Computed values

SrMgAl$_4$ (P6/mmm), lattice fixed to that of SrMgGa$_4$; r2SCAN meta-GGA; ⟨d$_{NN}$⟩ 2.750 Å; average distance from the Al site to the atoms in its nearest-neighbour shell 2.715 Å
CuSiS$_2$Se (C2/m), +1.2% isotropic strain within the (001) plane; r²SCAN+rVV10; V/N 20.9 Å3/atom
hexagonal gallium monophosphide, +4.5% shear deformation between [1-100] and [0001]; DFT-LDA; direction-averaged hole mass m$_h$ (harmonic mean) 0.251 m_e; total energy per atom referenced to zero strain 5.362 meV/atom; shear stress τ 1.899 GPa [observed: unstrained GaP (F-43m): hole mass = 0.67 m_e (300 K)]
LuPt2Al2 (P4/nmm), -2% uniaxial strain along [110]; r2SCAN meta-GGA; V/N 17.6 Å3/atom
TaNbCo$_4$Mo$_2$ (P-4m2); r²SCAN-L (remark: doubtful: it includes the strain energy of another functional's geometry); formation enthalpy 0.21 eV/atom
C$_{11}$H$_{15}$CuCl$_2$N$_2$O$_2$ (P1), under an applied pressure of 1 GPa; DFT-LDA; calculated minimum direct band gap 0.584 eV
ZrVSb (I4/mmm); DFT (PBEsol); lowest zone-center optical phonon frequency (negative if imaginary) 94.09 cm⁻¹
MoRu$_5$ (Cmmm); r2SCAN meta-GGA; density of electronic states g(E) within roughly 0.2 eV on either side of the Fermi level 1.059 states/eV per atom; G$_H$ 165.4 GPa; Hill-averaged Young's modulus 423.6 GPa; VRH Poisson's ratio 0.280; longitudinal sound velocity v$_l$ (polycrystalline) 6.723 km s⁻¹; polycrystalline transverse sound velocity 3.714 km s⁻¹
Mn$_2$CoGa (P4/mmm); MS2; calculated energy gap 0.00 eV [observed: Mn2CoGa (F-43m): band gap = 0 eV (metallic, no gap)]
Fe$_3$Au$_5$ (Cmmm); r2SCAN meta-GGA; net magnetic moment μ 1.19 μB per atom
Mn$_2$GeSe$_4$ (I-42m), -1.6% uniaxial strain parallel to [001]; DFT (PBEsol) (remark: doubtful); direction-averaged hole mass m$_h$ (harmonic mean) 2.358 m_e
Ga3N2P (Cmc21); SCAN+rVV10 (remark: doubtful: it includes the strain energy of another functional's geometry); formation enthalpy -0.46 eV/atom
KClF$_6$ (R-3m); PET-MAD-S 1.6 (machine-learned potential) (remark: without LO-TO splitting); highest optical phonon frequency at Γ 617 cm⁻¹
Hf3FeIr2 (P4/mmm), -1.2% biaxial strain in the (001) plane; DFT-LDA (remark: doubtful); density of electronic states g(E) within roughly 0.2 eV on either side of the Fermi level 0.888 states/eV per atom
LaRuPbSi (P2$_1$/m), +2% uniaxial strain parallel to [010]; r2SCAN meta-GGA; calculated energy gap 0.00 eV
Sc$_3$Ni$_2$Al (P4/mmm); r2SCAN meta-GGA; formation enthalpy -0.49 eV/atom
CSi$_4$ (Imm2); MGGAC; density of electronic states g(E) within roughly 0.2 eV on either side of the Fermi level 0.040 states/eV per atom
TaMo$_{15}$ (Pm-3m); DFT (PBEsol); density of electronic states g(E) within roughly 0.4 eV on either side of the Fermi level 0.598 states/eV per atom
Li$_4$H$_{16}$As$_3$PC$_4$O$_{12}$ (P1); r²SCAN+D3(BJ); unit-cell parameter a 4.599 Å; b-axis lattice constant 9.423 Å; c 9.460 Å; ρ 2.200 g/cm3; ⟨d$_{NN}$⟩ 1.309 Å; shortest Li–neighbor distance in the first coordination shell 1.881 Å
KF$_2$H (R-3m); r2SCAN meta-GGA (remark: doubtful); direction-averaged hole mass m$_h$ (harmonic mean) 5.325 m_e
Si$_5$C$_2$Sn$_3$ (Cm), -1% uniaxial strain parallel to [010]; r2SCAN meta-GGA; V/N 18.7 Å3/atom
Al2W2O7 (C2/m), at 5 GPa; OFR2; density of electronic states g(E) within roughly 0.4 eV on either side of the Fermi level 0.229 states/eV per atom
Zr$_3$HfSe$_2$Te$_6$ (P2/m), -2.4% isotropic strain within the (010) plane; rev-vdW-DF2; V/N 27.7 Å3/atom
Ni4Ag5 (I4/mmm), on the lattice of Ni4Cu5; r2SCAN meta-GGA; density of electronic states g(E) within roughly 0.2 eV on either side of the Fermi level 0.779 states/eV per atom; G$_H$ 122.7 GPa; Hill-averaged Young's modulus 338.6 GPa; C$_{11}$ 682.7 GPa; C$_{12}$ 287.2 GPa; C$_{13}$ 431.9 GPa